Calculated properties

| compound | symmetry | system | functional | remark | result | expt. |
|---|---|---|---|---|---|---|
| PdPt2IrSi4 | No. 6 | under biaxial strain of +1% in the (010) plane | LDA | - | density of electronic states g(E) within roughly 0.2 eV on either side of the Fermi level 0.221 states/eV per atom; strain energy E_s 2.077 meV/atom; average in-plane stress (σ_xx + σ_yy)/2 (tensile > 0) 2.141 GPa | - |
| InLu2Si2 | No. 71 | - | PET-OMat-S (machine-learned potential) | - | minimum optical phonon frequency ω_min at the Γ point (imaginary modes negative) 76.09 cm⁻¹ | - |
| MgCd2ZnTe4 | P-42m | - | r²SCAN | - | theoretical minimum direct band gap 1.692 eV | - |
| Bi3Ca7O2 | No. 139 | under biaxial strain of +2.4% in the (001) plane | HSE06 | - | V/N 25.8 Å^3/atom | - |
| C4H5IN2O | No. 2 | at p = 8 GPa | r²SCAN+D3(BJ) | - | unit cell dimension a 6.163 Å; cell length b 6.897 Å; unit-cell edge length c 6.476 Å; mass density 3.190 g/cm³; mean nearest-neighbour distance 1.236 Å; minimum first-shell coordination distance d_min of I 2.021 Å | C4H5IN2O (P-1): a = 6.526, b = 7.349, c = 7.64 Å (single crystal, 293 K, single-crystal diffraction, on the paper's own axes) |
| cubic PbZrO3 | Pm-3m | - | PBEsol | - | electron effective mass m* 0.27 m₀ | - |
| silicon(II) sulfide (SiS) | No. 12 | - | MN15 | - | theoretical band-gap energy 2.21 eV | - |
| VLi2F6 | No. 162 | - | r²SCAN | - | formation energy per atom -3.20 eV per atom | - |
| Sr8Te3SeH8 | C2/m | - | PBEsol | - | formation energy per atom -1.07 eV per atom | - |
| NiRuCo4 | No. 187 | - | LDA | - | magnetization M 1.11 Bohr magnetons per atom | - |
| LaFe2Sn | P63/mmc | - | PBEsol | - | elastic stiffness coefficient c44 28.89 GPa; isotropic Poisson ratio (VRH) 0.314; longitudinal wave velocity of the polycrystalline aggregate 4.189 km/s; shear sound speed (polycrystalline) 2.181 km/s; Debye temperature (elastic) 264.8 K | - |
| HgCd4Se2Te3 | No. 160 | +2.4% uniaxial strain parallel to [11-20] | Stillinger-Weber (force field) | - | strain energy E_s 3.241 meV/atom; applied uniaxial stress (σ > 0 for tension) 1.377 GPa | - |
| Cu3AsSeS3 | No. 40 | - | MACE-MPA-0 (machine-learned potential) | - | V/N 19.4 Å^3/atom | - |
| InNi6Mn | No. 123 | - | HSE06 | - | density of electronic states g(E) within roughly 0.2 eV on either side of the Fermi level 0.180 states/eV per atom; spin polarization near the Fermi level -2.62 %; highest spin magnetic moment among all atomic sites 3.905 μB | - |
| Ba3O | No. 67 | - | HSEsol+SOC | - | theoretical band-gap energy 0.00 eV | - |
| YSCl | Pmmn | - | r²SCAN+D3(BJ) | - | V/N 26.5 Å^3/atom | - |
| Ni9AuSn2 | P4/mmm | - | PET-OMat-S (machine-learned potential) | - | formation energy per atom -0.08 eV per atom | - |
| Cu2ZnGaTe4 | I-4 | - | SevenNet-l3i5 (machine-learned potential) | - | V/N 27.9 Å^3/atom | - |
| GdMoO4 | I41/amd | - | r²SCAN | - | density of electronic states g(E) within roughly 0.4 eV on either side of the Fermi level 0.353 states/eV per atom; spin polarization near the Fermi level 86.38 %; highest spin magnetic moment among all atomic sites 6.770 μB | - |
| IrCrTe | No. 63 | - | PBEsol+DMFT | - | maximum PM-phase persistent d-shell moment 0.236 μB; max. d-shell μ_inst 2.004 μB; quasiparticle mass renormalisation 1.248 | - |
| Zn7PbO8 | No. 156 | - | r²SCAN | - | mass density 6.444 g/cm³; mean nearest-neighbour distance 1.996 Å; unit cell dimension a 6.619 Å; unit-cell edge length c 5.385 Å; mean bond length between the Pb site and its 4 nearest neighbours 2.370 Å | - |
| RhNiCsCl6 | No. 162 | applied [11-20]–[1-100] shear of +3% | PBEsol | - | mean nearest-neighbour distance 2.424 Å; minimum first-shell coordination distance d_min of Ni 2.308 Å; maximum distance from Ni to its first-shell neighbors 2.357 Å | - |
| Ca2CdO3 | P-3m1 | - | PBEsol+D3(BJ) | - | V/N 13.0 Å^3/atom | - |
| CrBrI2 | No. 38 | - | optPBE-vdW | not the ground state | highest spin magnetic moment among all atomic sites 2.989 μB; ΔE (vs. Ama2 phase) -0.280 meV/atom | - |